Computed values

W-Co-Pt compound W$_5$Co$_3$Pt$_2$ [P4/mmm, no. 123] by MACE-MPA-0 (machine-learned potential) => elastic stiffness coefficient c$_{44}$ 153.2 GPa
Hg$_4$Zn$_4$S$_7$Se [P3m1, no. 156], uniaxial strain ∥ [0001]: -4.5% by r2SCAN+D4 (remark: doubtful: it includes the strain energy of another functional's geometry) => E(ε) − E(0) 8.284 meV atom⁻¹
Si$_2$CGe [P-4m2, no. 115] by DFT-r2SCAN => N(E) within ~0.2 eV of E$_F$ 0.118 states/eV per atom
Cd6HgTe7 [R3m] by Stillinger-Weber (force field) (remark: without LO-TO splitting) => highest-frequency Γ mode without LO–TO splitting 203 1/cm
4H-CdTe [P6$_3$mc, no. 186] by PBE0 => theoretical band gap 2.3 eV; vs experiment: CdTe (F-43m): band gap = 1.56 eV (bulk)
ZnPdO$_2$ (zinc palladium oxide) [Pmna, no. 53], biaxial ε$_∥$ = -1%, (010) plane by MACE-MPA-0 (machine-learned potential) => volume 13 A^3/atom
CoNi$_2$Si$_6$ (cobalt nickel silicide) [Immm, no. 71], uniaxial strain ∥ [100]: -1% by DFT-PBEsol => lattice parameter along the a axis 3.742 angstrom, lattice constant b 5.379 angstrom, c lattice constant 11.32 angstrom, ρ 5.026 g/cc, mean NN distance 2.299 angstrom, smallest first-neighbour distance of silicon 2.295 angstrom
β-TeO$_3$, under 10 GPa by HSE06@PBE => theoretical band gap 2.9 eV; vs experiment: TeO3 (R-3c) at ambient pressure: optical gap = 3.1 eV (at an unstated temperature, by diffuse reflectance)
Hf2ZrS3Se3, sheet, +0.5% uniaxial strain along a shortest lattice vector by DFT-PBEsol => in-plane lateral strain -0.096 %
LaPd$_2$P$_2$ (lanthanum palladium phosphide) [I4/mmm, no. 139], with the lattice vectors of LaNi$_2$P$_2$ by DFT (LDA) => N(E) within ~0.2 eV of E$_F$ 0.283 states/eV per atom
Co-Ni-Cu compound CoNiCu [Imm2, no. 44], biaxial ε$_∥$ = +3%, (100) plane by DFT-PBEsol => net magnetic moment μ 0.8 Bohr magnetons per atom
NbO2 [C2/m] by DFT-r2SCAN => N(E) within ~0.4 eV of E$_F$ 0.267 states/eV per atom